Calculated properties

| compound | space group | case | functional | result | experiment |
|---|---|---|---|---|---|
| Mo6AgS8 | R-3 | - | PET-OMat-S (machine-learned potential) | V/N 18.5 Å³/atom | - |
| Pt$_{3}$NiAl$_{4}$ | R3 | [11$\bar{2}$0] axis strained uniaxially by -1.5% | PET-OMat-S (machine-learned potential) | energy relative to the unstrained structure 2.071 meV per atom; σ (uniaxial, tension positive) -3.139 GPa | - |
| scandium borate | Pmmn | - | MACE-MPA-0 (machine-learned potential) | heat of formation -3.09 eV/atom | - |
| LaMn$_{2}$Si$_{2}$ | I4/mmm | - | RPBE | electronic DOS in a window of about ±0.2 eV centered on the Fermi energy 0.643 states/eV per atom; spin polarization near the Fermi level -25.13 %; largest local spin magnetic moment μ$_{spin}$ 2.017 μ_B | ordered moment 2.4 μB (for Mn, roughly, the total moment in a canted structure, at 2 K, by neutron diffraction) |
| ScGe$_{2}$NbO$_{8}$ | I$\bar{4}$ | [001] axis strained uniaxially by +1% | MACE-MPA-0 (machine-learned potential) | V/N 10.5 Å³/atom | - |
| α-V2O5 | Pmmn | at 0.5 GPa | PET-OMat-S+D3(BJ) (machine-learned potential) | V/N 12.8 Å³/atom | V2O5 (Pmmn) at ambient pressure: volume 12.91 Å³/atom (diffraction) |
| paraelectric LN | R$\bar{3}$c | - | GLLB-SC | calculated direct band gap 5.034 eV | LiNbO3 (R3c): smallest direct gap 4.0 eV (single crystal, 298 K, direct transition) |
| CdScInO$_{4}$ | R3m | [0001] axis strained uniaxially by +3% | RPBE | average electron effective mass 0.25 m_0 | - |